Benchmark for CeCrOS2 (C2/m)

Volume. Calculations give 16.99 Å³/atom with r2SCAN. In the lab it is 16.96 Å³/atom (diffraction).